Fe₆HfGe₆ in P6/mmm (biaxially strained by -1.6% in the (101̄0) plane) was studied in SCAN, where its magnetic moment equals 0.99 μ_B/atom. Within v2-sregTM, VPtHfS₆ in P3̄1m is found to have a magnetic moment of 0.11 μ_B/atom. Within HSE06, Ag₂SrGeS₄ in Pmn2₁ (biaxially strained by -1.5% in the (100) plane) is found to have a maximum distance from S to its first-shell neighbors of 2.545 Å and a strain component in the direction normal to (100) of 1.463 %. BiSr₂SbO₆ in R3̄ (pressure: 4 GPa) was studied in HSE06, where its effective mass of electrons equals 0.45 m₀. Fe₅Ta₄Sc in P4/mmm was studied in HSE06, where its magnetic moment equals 0.31 μ_B/atom. RuRbSe₂ in C2/c (pressure: 1.5 GPa) was studied in PBEsol, where its mean density of states in a window of roughly ±0.2 eV centred on E_F equals 0.648 states/eV per atom. MnAg₂BaS₄ in I222 was studied in HSE06, where its magnetic moment equals 0.40 μ_B/atom. Mg3CdPbSeTe4 in Cm was studied in GAM, where its cell volume per atom equals 37.4 A^3/atom. Within r2SCAN, Fe₃MnC₄ in Pmm2 is found to have an enthalpy of formation of 0.85 eV atom⁻¹. Within PBEsol, Pt₄Pd₄Fe in C2/m (lattice parameters set to FePd₄Ni₄ values) is found to have an average nearest-neighbour interatomic distance of 2.548 Å and a mean distance between the platinum site and the 12 closest atoms of 2.617 Å. Within HSE06, Ni₃ZrSr₂Sb₄ in P4̄m2 is found to have a mean density of states in a window of roughly ±0.2 eV centred on E_F of 0.350 states/eV per atom. Fe5Co4Ni in P4/m (+3% shear strain between [100] and [001]) was studied in PBEsol, where its magnetic moment equals 2.11 μ_B/atom. As measured, unstrained Fe5Co4Ni (alloy, Im-3m) has a saturation moment per atom of 2.126 μB (300 K, VSM saturation at room temperature). Within rev-vdW-DF2, SnPbSeTe in P6₃mc (remark: doubtful: the gap is so narrow that the bands may be inverted) is found to have a hole effective mass (harmonic mean over directions) of 0.290 m₀. CrIr5 in P-62m was studied in PBEsol, where its cell volume per atom equals 13.6 A^3/atom. Within PBEsol, ordered Mg₀.₄Hg₀.₆Te in I4̄m2 (remark: without LO-TO splitting) is found to have a highest phonon wavenumber at q = 0 (without LO–TO splitting) of 269 cm⁻¹. rock-salt ZnS in Fm3̄m (biaxially strained by -0.8% in the (001) plane) was studied in LDA, where its mean density of states in a window of roughly ±0.2 eV centred on E_F equals 0.244 states/eV per atom, its Fermi velocity averaged over the Fermi surface equals 3.944 10⁵ m/s, its strain energy equals 1.212 meV/atom and its mean in-plane stress (negative in compression) equals -1.434 GPa.